Computed values

Formula & Space group & Case & Theory & Remark & Result & measured \\
\hline
RbAg2TaSe4 & I222 & - & r²SCAN+rVV10 & - & atomic volume 28.4 Å3/atom & - \\
Rb2TeCl4 & I4/mmm & - & DFT-HSE06 & - & calculated E_gap 3.07 eV & - \\
MgZrS3 & R-3 & - & DD-r²SCANH with spin-orbit coupling & - & calculated E_gap 2.65 eV & - \\
CrAs (chromium monoarsenide) & P6_3/mmc & - & r²SCAN+rVV10 & - & atomic volume 16.5 Å3/atom & CrAs (Pnma): volume 15.57 Å³/atom (diffraction) \\
La4Mg7Ge6 & C2/m & - & DFT-r2SCAN & - & net magnetization 0.06 μB/atom & - \\
K2Mn(SO4)F3 & Pbcn & - & r²SCAN+U & - & net magnetization 0.00 μB/atom & - \\
Na4Lu3In(P2S6)4 & R3 & - & DD-r²SCANH with spin-orbit coupling & - & calculated E_gap 4.10 eV & - \\
aragonite-type neodymium borate & - & - & DFT-r2SCAN & 4f moments left out & net magnetization 0.00 μB/atom & - \\
LaNi2 & P6/mmm & - & DFT-r2SCAN & - & net magnetization 0.00 μB/atom & - \\
Ag16HfTa14MoO48 & R3 & (11-20) surface & DFT-r2SCAN & - & E_surf 1.20 J/m² & - \\
Ni(NO3)2 (nickelous nitrate) & P2_1/c & - & r²SCAN+U & - & site magnetic moment (max.) 1.71 μ_B; saturation magnetization 0.00 T; magnetic energy difference ΔE = E_other − E_FM (lowest-energy other order) -1 meV per magnetic atom & - \\
NdOsSi3 & I4mm & - & DFT-r2SCAN & - & incompressibility 129 GPa & - \\
TaMoN2 & P-6m2 & - & DFT-r2SCAN & - & calculated E_gap 0.00 eV & - \\
La2Pt & Pnnm & - & DFT-r2SCAN & - & ρ_calc 7.62 g/cc; cohesive energy 5.33 eV/atom; N(E_F) 0.929 per eV per atom & - \\
Pt3InSn5 & Imm2 & - & DFT-r2SCAN & - & shear modulus 35 GPa; modulus of elasticity 94 GPa & - \\
K5SbTe & P6_3/mmc & - & HSE06+D3 & - & calculated min. direct gap 1.40 eV; calculated energy gap including spin-orbit interaction 1.20 eV; ρ_calc 2.57 g/cc; ΔE vs. competing phases 47 meV/atom & - \\